DFT results

r²SCAN predicts that wurtzite aluminum arsenide in P63mc (remark: without LO-TO splitting) has a highest Γ-point phonon frequency of 368 cm⁻¹. Experiment gives AlAs (zinc blende, F-43m) a highest zone-centre phonon of 363 cm⁻¹ (Raman).

PET-OMat-S (machine-learned potential) gives trigonal VMnSb2 in P-3m1 (remark: without LO-TO splitting) a highest Γ-point phonon frequency of 215 cm⁻¹.

GGA-PBEsol predicts that trigonal GaIn2NAs2 in P3m1 (remark: without LO-TO splitting) has a highest Γ-point phonon frequency of 500 cm⁻¹.

GGA-PBEsol gives cubic GaP (gallium phosphide) in Pa-3 (remark: without LO-TO splitting) a highest Γ-point phonon frequency of 369 cm⁻¹. As measured, GaP (zinc blende, F-43m) has a highest zone-centre phonon of 367 cm⁻¹ (Raman spectroscopy).

GGA-PBE gives ZrGeO4 in I-4m2 (remark: without LO-TO splitting) a highest Γ-point phonon frequency of 686 cm⁻¹. Experiment gives ZrGeO4 (I41/a) a highest zone-centre phonon of 802 cm⁻¹ (powder, Raman spectroscopy).

GGA-PBE gives trigonal AlGaScN3 in P3m1 (remark: without LO-TO splitting) a highest Γ-point phonon frequency of 685 cm⁻¹.

GGA-PBE predicts that tetragonal Ti2YLuO6 in P4/mmm (remark: without LO-TO splitting) has a highest Γ-point phonon frequency of 722 cm⁻¹.

GFN1-xTB (tight binding) predicts that CdAg6Cl8 in Fm-3m (remark: without LO-TO splitting) has a highest Γ-point phonon frequency of 236 cm⁻¹.